{"compound": "V₂Nb₅N₈", "space_group": "Cmcm", "method": "r2SCAN", "compression modulus [GPa]": 277}
{"compound": "Mn8Cu3Ga5", "space_group": "P4/mmm", "method": "r2SCAN", "compression modulus [GPa]": 102}
{"compound": "Fe₃ZrSc₂Ge₃", "space_group": "Pnma", "method": "PBEsol", "compression modulus [GPa]": 153}
{"compound": "hexagonal ReB₂", "method": "PBEsol", "compression modulus [GPa]": 357, "lab value": "bulk modulus = 383 GPa (hexagonal ReB2 type, 295 K, resonant ultrasound spectroscopy)"}